{"compound": "strontium hafnium tin oxide Sr2HfSnO6", "space_group": "Fm-3m, no. 225", "system": "at 2 GPa", "method": "optB88-vdW", "mean electron mass [electron masses]": 0.35}
{"compound": "magnesium zinc oxide MgZn2O3", "space_group": "Cm, no. 8", "system": "ordered Cm structure with 39% unlike-atom pairs", "method": "GGA-PBEsol", "density [g/cm³]": 4.748, "mean distance to the nearest neighbour [Å]": 1.968, "lattice constant a [Å]": 11.82, "lattice constant b [Å]": 3.258, "lattice constant c [Å]": 7.610, "β of the conventional cell [°]": 104.2}
{"compound": "NbHf2MoC4", "space_group": "Cmm2", "method": "MACE-MPA-0 (machine-learned potential)", "energy of formation [eV per atom]": -0.19}
{"compound": "tungsten molybdenum vanadium sulfide WMo2VS8", "space_group": "Pm, no. 6", "method": "PBE+D3(BJ)", "density of states within about 0.4 eV of the Fermi level [states/eV per atom]": 0.396}
{"compound": "HfSi2", "space_group": "Immm", "method": "SevenNet-l3i5 (machine-learned potential)", "remark": "doubtful: it relaxed to a cell whose proportions differ from the given one's by over 8%; without LO-TO splitting", "top optical phonon [cm⁻¹]": 391}
{"compound": "PdIr3GeSi", "space_group": "Pmma, no. 51", "system": "at 6 GPa", "method": "PET-OMAD-S (machine-learned potential)", "volume [Å³ per atom]": 13.8}
{"compound": "lead tin telluride Pb4Sn3Te7", "space_group": "C2/m, no. 12", "system": "uniaxial [100] strain of +1%", "method": "GGA-PBE", "remark": "doubtful", "hole mass (harmonic mean over directions) [m_e]": 0.099}
{"compound": "WS2", "system": "sheet", "method": "GGA-PBEsol", "ionization potential [eV]": 5.74}
{"compound": "As2Te3", "system": "sheet", "method": "r²SCAN", "electron affinity [eV]": 4.21}
{"compound": "zinc lead sulfide ZnPbS2", "space_group": "P4/mmm, no. 123", "method": "PET-OMat-S (machine-learned potential)", "bulk modulus [GPa]": 53}
{"compound": "zinc-blende ZnS", "space_group": "F-43m, no. 216", "experimental value": "band gap = 3.7 eV (295 K, optical transmission)", "method": "AM05", "calculated smallest direct gap [eV]": 2.206}
{"compound": "rock-salt CsCl", "experimental value": "CsCl (Pm-3m): static permittivity = 7.2 (table mostly at 300 K)", "method": "PBE+D3(BJ)", "static permittivity": 5.8}